{"compound": "ordered WSe₀.₂₅Te₁.₇₅", "space_group": "Cm", "method": "GW (G₀W₀@HSE06)", "theoretical lowest direct bandgap [eV]": 1.451}
{"compound": "Ag2ZnSiS4", "space_group": "Pc", "system": "-3% uniaxial strain along [001]", "method": "PBEsol", "theoretical lowest direct bandgap [eV]": 1.773, "measured": "unstrained Ag2ZnSiS4 (Pc): optical gap 3.28 eV"}
{"compound": "CdMg₆O₇", "space_group": "Immm", "method": "HSE12", "theoretical lowest direct bandgap [eV]": 5.221}
{"compound": "AuCs₃Cl₂", "space_group": "I4/mmm", "method": "N12", "theoretical lowest direct bandgap [eV]": 2.750}
{"compound": "InAlO3", "space_group": "R3m", "system": "+1.5% uniaxial strain along [11-20]", "method": "LDA", "theoretical lowest direct bandgap [eV]": 2.375}
{"compound": "Cu2CdSiSTe2Se", "space_group": "Cm", "system": "+3.6% shear strain between [100] and [010]", "method": "DD-r2SCANH", "theoretical lowest direct bandgap [eV]": 1.296}
{"compound": "ordered Ge₀.₅Si₀.₅O₂", "space_group": "Cmmm", "system": "+2% biaxial strain in (001), no Poisson relaxation", "method": "PBEsol", "theoretical lowest direct bandgap [eV]": 2.608}
{"compound": "Cs₆Te₂SeS", "space_group": "P3", "method": "r2SCAN+SOC", "theoretical lowest direct bandgap [eV]": 1.903}
{"compound": "ordered Ga₀.₇₅Al₀.₂₅N", "space_group": "P-43m", "system": "ε = +1.6% along [001], all other strain components zero", "method": "GLLB-SC", "theoretical lowest direct bandgap [eV]": 3.611, "measured": "Ga0.75Al0.25N (alloy, P63mc): band gap 3.95 eV (film, 106 nm, 300 K, spectroscopic ellipsometry)"}
{"compound": "CaKCsBrI₃", "space_group": "Imm2", "method": "r2SCAN", "theoretical lowest direct bandgap [eV]": 4.526}
{"compound": "GaIn₂P₂As", "space_group": "I-4m2", "system": "+3% biaxial strain in (001), no Poisson relaxation", "method": "r2SCAN", "theoretical lowest direct bandgap [eV]": 0.527}
{"compound": "Sc₂BAlN₄", "space_group": "P3m1", "method": "TASK", "theoretical lowest direct bandgap [eV]": 3.596}
{"compound": "RbIBr₂", "space_group": "R-3m", "method": "DD-RSH-CAM", "theoretical lowest direct bandgap [eV]": 5.116}
{"compound": "Cd4SSe2Te", "space_group": "I-42m", "method": "HSE06", "theoretical lowest direct bandgap [eV]": 1.523}
{"compound": "Pt₂K₄S₂TeSe", "space_group": "Cm", "method": "PBEsol", "theoretical lowest direct bandgap [eV]": 1.384}
{"compound": "SnZr₂S₂Se₄", "space_group": "P3m1", "system": "under uniaxial strain of -2.4% in the [11-20] direction", "method": "TASK", "theoretical lowest direct bandgap [eV]": 1.304}